Calculated properties

1. GaScZnO4 (R3m): r2SCAN, at 300 K with vibrations V(300 K) from r2SCAN with phonon contributions 11.37 Å3/atom
2. Pd6Ca2As2P3 (I4/mmm): r2SCAN computed band-gap energy 0.00 eV
3. TiZr4N5 (I4/m): r2SCAN difference in reflectivity between polarization directions at a wavelength of 633 nm 1 points, avg. imaginary dielectric constant from band-to-band transitions (800–2500 nm) 8.1, volume-normalized absorption cross-section of a small spherical particle in water, averaged over λ = 700–1350 nm 1.21 μm² per μm³, volume-normalized absorption cross-section of a small spherical particle in water, averaged over λ = 400–700 nm 60.3 μm² per μm³
4. ScCuSrTe3 (Cmcm): strained cells' levels (r2SCAN, without spin-orbit coupling) deformation potential constant for holes 1.9 eV
5. stannite Cu2CdSiTe4 (I-42m): Boltzmann equation in r2SCAN ratio of maximum to minimum directional lattice thermal conductivity at 300 K from the Boltzmann transport equation with the r2SCAN functional 1.28, κ_lat along the lowest-conductivity axis (T = 300 K, BTE, r²SCAN) 4.12 W/(m·K), r2SCAN average phonon linewidth-to-frequency ratio at 300 K 1.5 %, orientation-averaged phonon thermal conductivity at 300 K from r²SCAN Boltzmann transport calculations 4.90 W/(m·K)
6. AgMg8Li3 (C2/m), (221) surface plane: r2SCAN surface energy γ 0.76 J m⁻²
7. AlGa2Te3 (C2/m): DD-r2SCANH with spin-orbit coupling difference between the lowest direct and fundamental band gaps (E_dir − Eg) in DD-r2SCANH 0.03 eV
8. Ca2Sb2Te5 (P-3m1): r2SCAN+rVV10 V/N 32.7 Å3/atom
9. Bi2SrO6 (P-31m): PBEsol, with the gap widened to HSE06's high-frequency dielectric constant with the band gap corrected to the HSE06 value 3.8, static dielectric constant ε0 with a scissor correction to the HSE06 gap 11.1
10. MnNa2O3 (C2/m): r2SCAN+U total magnetic moment per atom 0.00 μB/atom
11. AlAc3Se6 (Cmc21): DD-r2SCANH with spin-orbit coupling computed band-gap energy 3.36 eV
12. Zn6Mo (C2/m): r2SCAN enthalpy of formation 0.09 eV/atom
13. Hg2MgTe3 (Cc): r2SCAN crystal density 6.41 g/cm^3, energy above the convex hull of competing phases 13 meV/atom, E_coh per atom 2.05 eV/atom
14. gamma-Nb4N3 (I4/mmm): r2SCAN+rVV10 bulk modulus K 306 GPa
15. Ti2CN (P4/mmm): r2SCAN bulk modulus K 282 GPa
16. Cu2Ni5Ta (I4/mmm), (114) surface plane, NM calculation: r2SCAN work function Φ 4.95 eV
17. aluminum monoselenide (AlSe) (R3m): HSE06 computed smallest direct band-gap energy Eg,dir 2.98 eV
18. ZrCa4N4 (P-1): r2SCAN V/N 17.0 Å3/atom
19. NdNa3Br6 (R3): HSE06 (remark: 4f levels left out) computed band-gap energy 5.44 eV
20. Cu2MgP2O8 (P21/c): HSE06 computed band-gap energy 3.97 eV
21. NiIrF6 (R-3): r2SCAN V/N 12.0 Å3/atom
22. Sc4AsS3 (R-3m), spin-orbit: if heavy: anisotropic Eliashberg theory in r2SCAN anisotropic Eliashberg Tc (r2SCAN, with any spin-orbit correction) 2.9 K
23. fcc cobalt: r2SCAN, Reuss's bound at 300 K BR (300 K, r2SCAN) 200.9 GPa; vs experiment: bulk modulus = 182 GPa (300 K)
24. OsTi5 (Cmmm): r2SCAN, for the best-conducting or the mean polarisation (remark: above a zero of ε1 at 1.11 eV that is too damped to count) lowest plasmon energy for the electric field along the most conductive direction or averaged over directions 9.74 eV
25. ErCaTe2 (R-3m): r2SCAN r2SCAN plasma frequency 4.14 eV, 300 K resistivity of 8-nm-wide square nanowires calculated with the r²SCAN functional 50.8 μΩ cm, phonon-limited resistivity at 77 K from the Ziman formula (r2SCAN) 6.72 μΩ cm, electron transport lifetime τtr at 300 K (Drude model, r2SCAN) 9.0 fs, temperature coefficient of resistivity (TCR) due to electron-phonon scattering at 300 K, calculated with r2SCAN 0.344 % per K, ρ_max/ρ_min over crystal directions in r2SCAN 1.44
26. lanthanum copper oxytelluride (LaCuOTe) (P4/nmm), temperature: 600, bands: hse06, doping: 19: Boltzmann transport with scattering in proportion to the density of states (r2SCAN's bands fitted to HSE06's, with spin-orbit coupling) thermoelectric power for 10¹⁹ electrons/cm³ at 600 K in the DOS scattering model -259 uV/K, thermopower at 600 K for 10¹⁹ cm⁻³ hole doping with a scattering rate proportional to the density of states 260 uV/K
27. Sc2LaS4 (Cmcm): r2SCAN bulk modulus K 84 GPa
28. Zr4HfC5 (I4/m): r2SCAN, with independent particles extinction coefficient k of the film at 365 nm 1.79, index of refraction of the film at 365 nm 2.72
29. FeCuAl (P4/nmm): r2SCAN, harmonic r2SCAN wavenumber of the lowest Γ-point optical phonon (negative when imaginary) 134 cm^-1, r2SCAN maximum zone-center phonon frequency without the nonanalytic correction 315 cm^-1, lowest wavenumber of the cell-doubling phonons calculated with r2SCAN (negative if imaginary) 46 cm^-1, frequency of the most unstable phonon mode from r2SCAN (negative, or 0 if all modes are stable) 0 cm^-1, phonon cutoff frequency from r2SCAN 349 cm^-1, mode-averaged phonon frequency ω_avg from the r2SCAN meta-GGA 215 cm^-1
30. ZnLa3O (Imma): r2SCAN phonon-limited resistivity at 300 K along the most conductive direction (r2SCAN, with any spin-orbit correction) 87.25 μΩ cm
31. CaNi7O12 (Im-3): r2SCAN, with independent particles extinction coefficient k of the film at 193 nm 1.13, index of refraction of the film at 193 nm 1.11, film thickness required to reach an optical density of 3 at 193 nm 98 nm
32. lithium orthotantalate (Li3TaO4) (P2/c): HSE06 computed band-gap energy 6.30 eV; vs experiment: Li3TaO4 (alloy, Fm-3m): band gap = 4.65 eV